Computed values

Within PBE, the (100) surface of ZrO2 [P42/nmc] (7.2 Å film) is found to have an IP of 5.99 eV.
A sheet of monoclinic InSe [C2/m] (2 layers) was studied in HSE06@PBE, where its IP equals 5.84 eV.
Within PBEsol, the (11-20) surface of InGaPAs [P3m1, no. 156] (8.1 Å thick layer) is found to have an IP of 5.23 eV.
Within LDA, the (010) surface of Mg3Zn2O5 [Immm, no. 71] (8.5 Å thick layer) (remark: doubtful: the cell isn't fully relaxed) is found to have an IP of 5.30 eV.
Measurements on SnS2 (P-3m1) find an ionisation energy of 6.54 eV. A sheet of 4H-SnS2 [P63mc] (3 layers) was studied in rSCAN, where its IP equals 7.11 eV.
Within revPBE, the (100) surface of MgGeO3 [C2/m, no. 12] (18.5 Å thick layer) is found to have an IP of 7.65 eV.
Within PBE, the (100) surface of SiHfO4 [P4/nbm, no. 125] (10.1 Å thick layer) is found to have an IP of 7.48 eV.
Within PBEsol, an ultrathin sheet of Al4InGaTe2Se4 (remark: doubtful) is found to have an IP of 5.50 eV.
Within LDA, a sheet of CrBr3 [R-3] (1 layer) is found to have an IP of 6.30 eV.
As measured, WS2 (R3m) has an ionisation energy of 5.74 eV (film, 1 layer). Within rev-vdW-DF2, an ultrathin sheet of 3R-WS2 (2 layers thick) (remark: doubtful) is found to have an IP of 5.52 eV.
Within PBE, the (010) surface of Li4GeSiS6 [Cm, no. 8] (5.9 Å thick layer) is found to have an IP of 5.75 eV.
The (110) surface of hieratite (K2SiF6) (5.8 Å thick layer) was studied in PBE, where its IP equals 8.21 eV.
The (110) surface of RbKBrI [P4/mmm] (3.5 Å film) was studied in HSE03, where its IP equals 6.20 eV.
The (10-10) surface of wurtzite GeC (film thickness: 11.3 Å, termination: H) was studied in PBE+D3(BJ), where its IP equals 4.40 eV.
Within r2SCAN+D4, the (101) surface of Bi2O2Te [I4/mmm, no. 139] (11.4 Å thick layer) is found to have an IP of 4.14 eV.
The (11-20) surface of CuPt-ordered InGaP2 [R3m, no. 160] (8.1 Å thick layer) was studied in LDA, where its IP equals 5.51 eV.
The (10-10) surface of ScAlN2 [R-3m] (4.3 Å film) was studied in LDA, where its IP equals 3.74 eV.
An ultrathin sheet of Mo2S2SeTe [Pm, no. 6] (1L) was studied in PBE (remark: doubtful), where its IP equals 4.78 eV.
The (0001) surface of ilmenite MgSnO3 (14.1 Å thick layer) was studied in PBEsol, where its IP equals 6.15 eV.
Within PBE, the (110) surface of ZrTiO4 [Pmc2_1, no. 26] (3.6 Å thick layer) is found to have an IP of 7.26 eV.
A sheet of BiSbSe3 [R3m] (3 layers) was studied in rev-vdW-DF2 (remark: doubtful), where its IP equals 5.52 eV.
Within HSE06@PBE, an ultrathin sheet of BN [P-6m2, no. 187] (4 layers thick) (remark: doubtful) is found to have an IP of 6.67 eV.
A sheet of Bi3SbSe2Te4 [Pm] (1 layer) was studied in HSE06@PBE (remark: doubtful), where its IP equals 5.44 eV.
Within vdW-DF-cx, the (010) surface of Sc2AlN3 [C2/c, no. 15] (13.9 Å thick layer) is found to have an IP of 3.84 eV.